## PtNi3Y4 (P4/mmm, No. 123)
r²SCAN results
formation energy: -0.59 eV per atom

## V5Ta4 (I4/mmm, No. 139)
GGA-PBEsol results
formation energy: 0.04 eV per atom

## C7F5N (Pc, No. 7)
DFT-LDA results
remark: doubtful: it includes the strain energy of another functional's geometry
formation energy: -0.52 eV per atom

## SnCdZn5O8 (Immm, No. 71)
GGA-PBEsol results
formation energy: -1.36 eV per atom

## AlCuAgMn (F-43m, No. 216)
MACE-MPA-0 (machine-learned potential) results
formation energy: -0.01 eV per atom

## Cd3Au4Ti2 (P-3m1, No. 164)
LAK results
remark: doubtful: it includes the strain energy of another functional's geometry
formation energy: -0.13 eV per atom

## GeSnSSe (Pmm2, No. 25)
DFT-LDA results
remark: doubtful: it includes the strain energy of another functional's geometry
formation energy: -0.34 eV per atom

## CuLaSe3 (R-3c, No. 167)
GGA-PBEsol results
formation energy: -1.02 eV per atom

## AlNb3 (P4/mmm, No. 123)
MS2 results
remark: doubtful: it includes the strain energy of another functional's geometry
formation energy: -0.18 eV per atom
expt.: AlNb3 (Pm-3n): formation enthalpy -77 kJ/mol (powder, 298 K, Knudsen effusion vapour pressure)

## In3AuPt (P2/m, No. 10)
r²SCAN results
formation energy: -0.39 eV per atom

## Mo2SSe3 (P3m1, No. 156)
r²SCAN+D3(BJ) results
formation energy: -0.82 eV per atom

## GaCuMn2 (P4/mmm, No. 123)
TM results
formation energy: -0.08 eV per atom

## InSiGe2C3N (Pm, No. 6)
DFT-LDA results
remark: doubtful: it includes the strain energy of another functional's geometry
formation energy: 0.14 eV per atom

## ZrHf4Se8Te2 (P3m1, No. 156)
SCAN results
remark: doubtful: it includes the strain energy of another functional's geometry
formation energy: -1.36 eV per atom

## Hf4B3C (Pm-3m, No. 221)
BLYP results
remark: doubtful: it includes the strain energy of another functional's geometry
formation energy: -0.57 eV per atom

## Al4Pd5Sc (P4/mmm, No. 123)
HSE results
formation energy: -1.05 eV per atom

## AgHfLaN (Cmcm, No. 63)
GGA-PBEsol results
formation energy: -1.00 eV per atom

## PdMnZr4P2 (Pm, No. 6)
GGA-PBEsol results
formation energy: -0.93 eV per atom

## Hg4SSeTe2 (C2/m, No. 12)
r²SCAN results
remark: doubtful
formation energy: -0.03 eV per atom

## 3R beta-CuCNS
HSE results
remark: doubtful: it includes the strain energy of another functional's geometry
formation energy: 0.10 eV per atom

## ScPb2TaO6 (I4/m)
HSE results
remark: doubtful: it includes the strain energy of another functional's geometry
formation energy: -2.45 eV per atom

## CoTlF3 (P4/mmm, No. 123)
SCAN results
remark: doubtful: it includes the strain energy of another functional's geometry
formation energy: -2.13 eV per atom

## SnPbCdZnRb4 (Cm, No. 8)
HSE results
formation energy: -0.18 eV per atom

## ZnLiAg8La10 (I4/mmm, No. 139)
SevenNet-0 (machine-learned potential) results
formation energy: -0.24 eV per atom